Computed values

crystal, symmetry, case, method, remark, result, measured
rhombohedral SrRaSTe, "R3m, no. 160", "uniaxially strained by +3% along [0001], zero transverse strain", PBEsol, -, static dielectric constant ε_0 14.1, -
Hf6Nb2WIn3, Cmmm, -, PBEsol, without LO-TO splitting, maximum zone-center phonon frequency (no LO-TO splitting) 195 cm^-1, -
monoclinic Zn₂PCl₂, "C2/m, no. 12", -, PBEsol, without LO-TO splitting, maximum zone-center phonon frequency (no LO-TO splitting) 439 cm^-1, -
cubic ZnGe₂, "Fm-3m, no. 225", -, PBEsol, -, formation enthalpy 0.20 eV per atom, -
trigonal RaAs₂O₆, "P-31m, no. 162", -, PBEsol, -, frequency of the lowest Γ-point optical mode (negative values denote imaginary frequencies) 81.41 cm^-1; one-third of the trace of the high-frequency dielectric tensor 3.610; directionally averaged long-wavelength refractive index 1.900; birefringence (n_e − n_o) -0.111, -
trigonal In₃NSb₂, "P3m1, no. 156", -, r²SCAN+SOC, -, average volume per atom 28.1 Å3/atom, -
PbGeSi2O8, Immm, -, PBEsol, -, v_t (polycrystal) 4.057 km s⁻¹; θ_D^el 631.6 K, -
LiTa3O8, C2/c, -, r2SCAN, -, average volume per atom 11.5 Å3/atom, volume = 11.41 Å³/atom (diffraction)
orthorhombic ordered ZnS₀.₅Se₀.₅, "Pmn2₁, no. 31", -, PET-OMat-S (machine-learned potential), -, formation enthalpy -0.76 eV per atom, -
cubic AlCu₂Si, "Fm-3m, no. 225", -, HSE06, without LO-TO splitting, maximum zone-center phonon frequency (no LO-TO splitting) 220 cm^-1, -
Ca2Zn3Se4Te, Imm2, -, PBEsol, -, directionally averaged hole effective mass (harmonic mean) 0.978 m_0, -
tetragonal CuAgCd, "I4mm, no. 107", -, HSE06, doubtful, mean Fermi speed 13.63 10⁵ m/s, -
tetragonal CuPt₂Si, "P4/mmm, no. 123", -, vdW-DF3-opt1, -, calculated band gap 0.00 eV, -
rhombohedral AuBa₂N, "R3m, no. 160", -, r2SCAN, doubtful, formation enthalpy -0.71 eV per atom, -
monoclinic ordered SnS₀.₅Se₀.₅Te, "C2, no. 5", -, HSE06, -, calculated band gap 1.15 eV, -
AsSb3Se4Te2, Pm, -, r²SCAN+D3(BJ), -, frequency of the lowest Γ-point optical mode (negative values denote imaginary frequencies) -37.93 cm^-1, -